{"formula": "ordered Zn0.25Cd0.75S", "sg": "Cm", "case": "uniaxially strained by +1% along [001]", "xc": "HSE06@PBE", "computed direct gap E_g,dir [eV]": 2.266}
{"formula": "Cr2 Li5 Ni5 O12", "sg": "C2", "xc": "PBE+U", "cell length a [Å]": 5.024, "lattice parameter b [Å]": 8.902, "c-axis lattice parameter [Å]": 9.745, "β (conventional cell) [°]": 100.8}
{"formula": "Ag5 Br2 N1", "sg": "R-3m", "xc": "DFT (r2SCAN)", "remark": "doubtful: it includes the strain energy of another functional's geometry", "enthalpy of formation [eV per atom]": 0.23}
{"formula": "Ga5 In5 La2 Ni1", "sg": "I-4m2", "case": "(001) biaxial strain, ε = -0.8%", "xc": "DFT (r2SCAN)", "computed band gap E_g [eV]": 0.00}
{"formula": "ordered GaSe0.5S0.5", "case": "2D sheet", "xc": "DFT (PBE)", "remark": "doubtful", "hole effective mass (harmonic mean over directions) [m₀]": 2.877}
{"formula": "Ni", "sg": "Fm-3m", "case": "-1.5% uniaxial strain along [110]", "xc": "EAM (force field)", "cell volume per atom [Å3/atom]": 10.8, "expt.": "unstrained Ni (Fm-3m): volume = 10.94 Å³/atom (diffraction)"}
{"formula": "Ga2 N5 Sc2 Y1", "sg": "I-4m2", "xc": "DFT (PBEsol)", "remark": "doubtful", "hole effective mass (harmonic mean over directions) [m₀]": 1.150}
{"formula": "Al2 Hf1 O6 Sr1", "sg": "P4/mmm", "xc": "HSE06@PBE", "computed direct gap E_g,dir [eV]": 4.654}
{"formula": "Ga1 I1 Mn1 S2", "sg": "P2/m", "xc": "DFT (PBEsol)", "magnetic moment per atom [μB per atom]": 0.00}
{"formula": "B1 Ba1 F2 Ga1 O3", "sg": "P-62c", "xc": "DFT (PBEsol)", "cell volume per atom [Å3/atom]": 12.2, "expt.": "B1 Ba1 F2 Ga1 O3 (P63/m): volume = 12.54 Å³/atom (diffraction)"}
{"formula": "Ge1 In1 Sc1 Se4", "sg": "I-4m2", "xc": "DFT (PBEsol)", "density of states within about 0.2 eV of the Fermi energy [states/eV per atom]": 0.219}
{"formula": "Sn2Pb3Ge5", "sg": "I-4m2", "xc": "PET-OMat-S (machine-learned potential)", "Hill shear modulus [GPa]": 21.89, "Hill Young's modulus E_H [GPa]": 55.65, "second-order elastic constant C11 [GPa]": 74.53, "second-order elastic constant C12 [GPa]": 16.63, "second-order elastic constant C13 [GPa]": 30.92, "second-order elastic constant C33 [GPa]": 58.49}
{"formula": "As3 Ni5 Si1", "sg": "C2/c", "xc": "DFT (PBE)", "magnetic moment per atom [μB per atom]": 0.00}
{"formula": "Fe4Co5Ni", "sg": "P4/mmm", "xc": "DFT (r2SCAN)", "cell volume per atom [Å3/atom]": 11.3}
{"formula": "HfS2", "case": "sheet", "xc": "DFT (PBE)", "computed band gap E_g [eV]": 1.32}
{"formula": "Cd1 Hg1 Se1 Te1", "sg": "P3m1", "xc": "DFT (PBE)", "cell volume per atom [Å3/atom]": 33.2}